First-principles data

With MACE-MPA-0 (machine-learned potential), we obtain for calcium subnitride (space group R$\bar{3}$m) a volume per atom of 23.5 Å3/atom. Measurements on it find a volume of 24.02 Å³/atom (298 K, diffraction).
With DFT-LDA, we obtain for 3C-carborundum (external pressure of 9 GPa) a calculated smallest direct gap of 4.552 eV. Experimentally, SiC (3C, F-43m) at ambient pressure has a smallest direct gap of 6.0 eV (298 K).
With DFT (PBEsol), we obtain for Ni$_{3}$Pd (space group P6$_{3}$/mmc) a v$_{t}$ (polycrystal) of 2.624 km s⁻¹ and a Debye temperature from elastic wave velocities of 388.8 K.
Calculations on zirconium (space group Fm$\bar{3}$m) with DFT (PBEsol) yield a volume per atom of 22.3 Å3/atom. When Zr (Im-3m) is measured, the volume is 23.72 Å³/atom (diffraction).
With DFT (PBEsol), we obtain for cubic perovskite cesium cadmium tribromide (remark: without LO-TO splitting) a highest Γ-point phonon frequency of 155 1/cm.
With DFT (PBEsol), we obtain for AlB2N3 (space group I-4m2) (+0.8% biaxial strain in the (001) plane) a C33 of 579.6 GPa, a C44 of 240.9 GPa, a strain energy per atom of 1.696 meV/atom, a direction-averaged in-plane stress σ$_{ip}$ (positive for tension) of 4.748 GPa, a ν$_{VRH}$ of 0.197 and a longitudinal sound velocity v$_{l}$ (polycrystalline) of 13.08 km s⁻¹.
Calculations on cubic perovskite CsHgF3 (space group Pm-3m) with DFT (PBEsol) (remark: doubtful) yield a calculated bandgap energy of 0.50 eV.
Calculations on InTe (space group Fm-3m) (-3% biaxial strain in the (111) plane) with PBE+D3 yield a calculated bandgap energy of 0.00 eV. Measurements on unstrained InTe (I4/mcm) find a band gap of 0.22 eV (polycrystal, optical absorption).
With DFT-LDA, we obtain for 9R elemental lithium (shear strain of +3.38% between the [11$\bar{2}$0] and [0001] directions) a calculated bandgap energy of 0.00 eV. Experimentally, unstrained Li (R-3m) has a band gap of 0 eV (a metal, no gap).
With DFT (PBEsol), we obtain for β-cristobalite silicon(IV) oxide (space group I$\bar{4}$2d) ((001) plane strained biaxially by -1%) (remark: without LO-TO splitting) a highest Γ-point phonon frequency of 1103 1/cm. As measured, unstrained SiO2 (P42/mnm) has a highest zone-centre phonon of 966.2 cm⁻¹ (Raman).
With DFT (PBEsol), we obtain for Na$_{3}$LiF$_{4}$ (space group Pm$\bar{3}$m) a volume per atom of 11.5 Å3/atom.
With DFT (PBEsol), we obtain for rock-salt lanthanum monophosphide (external pressure of 2 GPa) a lattice parameter a of 5.928 angstrom, a crystal density of 5.416 g/cm^3, an average nearest-neighbor distance ⟨d$_{NN}$⟩ of 2.964 angstrom, a minimum distance from P to its nearest neighbors of 2.964 angstrom, a maximum distance from P to its first-shell neighbors of 2.964 angstrom and a relative volume variation of -2.418 %. In experiments on LaP (B1, Fm-3m) at ambient pressure, a = 6.035 Å. In experiments on LaP (Fm-3m) at ambient pressure, the density is 5.22 g/cm³.
With PET-MAD-S 1.6 (machine-learned potential), we obtain for fcc calcium metal (space group Fm$\bar{3}$m) (external pressure of 0.5 GPa) a volume per atom of 42.0 Å3/atom. Measurements on Ca (Fm-3m) at ambient pressure find a volume of 43.93 Å³/atom (298 K, diffraction).
Calculations on Ba$_{3}$Al$_{3}$Si$_{2}$GeH$_{3}$ (space group R3) with r²SCAN+D3(BJ) yield a hole effective mass (harmonic mean over directions) of 1.500 m_e.
With DFT (r2SCAN), we obtain for Cu$_{2}$Al$_{3}$ (space group P$\bar{3}$m1) ((0001) plane strained biaxially by +1%) a volume per atom of 14.8 Å3/atom.
With DFT (PBEsol), we obtain for alpha-Sn (space group Fd-3m) (+2.25% biaxial strain in the (110) plane) a compression modulus of 36 GPa. In the lab, unstrained Sn (Fd-3m) shows a bulk modulus of 42.5 GPa (semiconducting form).